Computed values

Au2Si2Y (I4/mmm); PBEsol; V/N: 18.0 Å3/atom
CaRhAs (P-6m2); PBEsol; V/N: 20.4 Å3/atom
Cd4Hg2S3TeSe2 (Cm), -1.2% biaxial strain in the (001) plane; SevenNet-0 (machine-learned potential); V/N: 28.9 Å3/atom
ordered Ba0.5Sr0.5PtGa (P-3m1); PBEsol; V/N: 24.3 Å3/atom
Mg2O4Si (P-3m1), under uniaxial strain of +1.2% in the [11-20] direction; rigid-ion Morse (force field); V/N: 10.8 Å3/atom; vs observed: unstrained Mg2O4Si (Pnma): volume = 10.36 Å³/atom (295 K, diffraction)
N5PSr9 (Cm); PBEsol; V/N: 22.7 Å3/atom
ordered Mg0.5Hg0.5Se (P-4m2), (001) biaxial strain, ε = +2.4%; PET-OMat-S (machine-learned potential); V/N: 29.1 Å3/atom
Mo2Ti (Fd-3m); MACE-MPA-0 (machine-learned potential); V/N: 16.7 Å3/atom
In3AlSb4 (R3m); HSE06; V/N: 33.6 Å3/atom
CaCoFeSi2 (I-4m2); r2SCAN; V/N: 15.0 Å3/atom
Mo4Nb3W (P4/mmm); r2SCAN; V/N: 16.4 Å3/atom
Ga2Al2As3Bi (R3m); PET-OMAD-S (machine-learned potential); V/N: 24.8 Å3/atom
ordered Ge0.25Si0.75 (Pmmn); PBEsol; V/N: 20.8 Å3/atom
Ag2Cl6NaSc (R3), (0001) biaxial strain, ε = -0.75%; PET-OMAD-S (machine-learned potential); V/N: 23.1 Å3/atom
MgZn3Ge4As8 (P1); HSE06; V/N: 23.3 Å3/atom
As2Ti6Zn (P-62m); PET-OMat-S (machine-learned potential); V/N: 16.3 Å3/atom
CoCu3Ni2Sn6 (R-3); SOGGA; V/N: 17.2 Å3/atom
Cu3Si (Pmm2); PBEsol; V/N: 11.6 Å3/atom
Be3Hg4Se2Te5 (R3m); PBEsol; V/N: 27.4 Å3/atom
GaMg3 (Pm-3m); HSE06; V/N: 20.4 Å3/atom
AlB2-type B2Sc; r2SCAN; V/N: 10.1 Å3/atom; vs observed: volume = 10.08 Å³/atom (diffraction)
In4PAsSb2 (Amm2); HSE06; V/N: 30.9 Å3/atom
ClPTe (P3m1); rVV10; V/N: 25.4 Å3/atom
InGa4P2As3 (R3m), +2.4% biaxial strain in the (0001) plane; MACE-MPA-0 (machine-learned potential); V/N: 24.5 Å3/atom